Calculated properties

According to PET-MAD-S 1.6 (machine-learned potential), Nb3Ti2N5 [C2/m] (-1% uniaxial deformation along [100]) has an average volume per atom of 10.2 Å3/atom. At the PET-OMAD-S (machine-learned potential) level, InPO4 [Pnma] (+1.2% uniaxial deformation along [010]) shows an average volume per atom of 12.6 Å3/atom. Measurements on unstrained InPO4 (Cmcm) find a volume of 11.75 Å³/atom (diffraction). According to PET-OMat-S (machine-learned potential), SrRuO3 [I4/mcm] (-0.75% uniaxial strain along [100]) has an average volume per atom of 12.4 Å3/atom. Experiment gives unstrained SrRuO3 (Pnma) a volume of 12.08 Å³/atom (diffraction). According to DFT-PBE, V2TaNbO8 [Imm2] (-2.4% uniaxial strain along [010]) has an average volume per atom of 11.0 Å3/atom.